Nb2TiTaO8 (niobium titanium tantalum oxide) (Pmmm) by DFT (PBE) => computed bandgap energy 0.00 eV
In3GaP4 (indium gallium phosphide) (P-43m), -1.2% strain applied along the [110] axis by PBE0@PBE => computed bandgap energy 2.28 eV; vs experiment: In0.75Ga0.25P (P63mc): band gap 1.6 eV (nanostructure, 10 K, photoluminescence assigned to band-to-band emission)
SrCaHf2O6 (strontium calcium hafnium oxide) (P4/mmm), at a pressure of 2 GPa by DFT-LDA => computed bandgap energy 3.63 eV
Sr2NbAgO6 (strontium niobium silver oxide) (Fm-3m), at the lattice parameters of Sr2NbCuO6 by DFT (PBE) => computed bandgap energy 0.00 eV
HfSnO4 (hafnium tin oxide) (P4/mmm), at a pressure of 8 GPa by HSE06@PBE => computed bandgap energy 2.59 eV
WMo3Te8 (tungsten molybdenum telluride) (P-6m2) by HSE06@PBE => computed bandgap energy 1.09 eV
Ge4N4OS (Cm), +1% strain applied along the [010] axis by DFT-LDA => computed bandgap energy 2.62 eV
Sr2HfZrO6 (strontium hafnium zirconium oxide) (P4/mbm), -1.2% equibiaxial strain in (001) by HSE06@PBE => computed bandgap energy 5.70 eV
SnPtS4 (tin platinum sulfide) (C2/m) by LDA (VWN) => computed bandgap energy 0.50 eV
Mg3PbSe2Te2 (Cm) by HSE06@PBE => computed bandgap energy 2.27 eV
ClNPb2 (R-3m) by r2SCAN+rVV10 => computed bandgap energy 0.00 eV
W2Mo2S7Se, sheet, +2% biaxial strain in its plane by GLLB-SC => computed bandgap energy 1.76 eV